1. Ag3 Co4 Si4 (I-43m, #217): HSE06 computed bandgap energy 0.00 eV
2. stishovite (silicon dioxide), uniaxial strain ε = -1% along [100]: SCAN computed bandgap energy 6.54 eV; vs experimental value: unstrained SiO2 (P42/mnm): optical gap 8.75 eV (single crystal, 290 K, optical absorption threshold)
3. Ni3Cu2 (R-3m), at 8 GPa: HISS computed bandgap energy 0.00 eV
4. cesium strontium iodide (Cmcm, #63): RS-DDH computed bandgap energy 6.02 eV
5. V2Zn5Pt (C222): WC computed bandgap energy 0.00 eV
6. strontia (P6_3/mmc, #194), initial space group P63/mmc: HSE06 computed bandgap energy 4.01 eV; vs experimental value: SrO (Fm-3m): band gap 5.8 eV
7. Fe1 Ir7 (Fm-3m, #225), P = 20 GPa: HISS (remark: not the ground state) computed bandgap energy 0.00 eV
8. Mn1 Pd2 (Immm, #71): HSE06 (remark: not the ground state) computed bandgap energy 0.00 eV